Computed values

1. Hg3AsS4Cl (P63mc): DFT (r2SCAN) calculated direct gap E_g^dir 2.10 eV
2. SrSeO4 (No. 14): r2SCAN0 atomic volume 14.3 Å3/atom; vs lab value: volume = 14.52 Å³/atom (diffraction)
3. ThO2 (No. 225): DFT-PBEsol atomic volume 14.3 Å3/atom; vs lab value: volume = 14.63 Å³/atom (diffraction)
4. ZnAl2O4 spinel: B3LYP atomic volume 9.6 Å3/atom; vs lab value: volume = 9.46 Å³/atom (diffraction)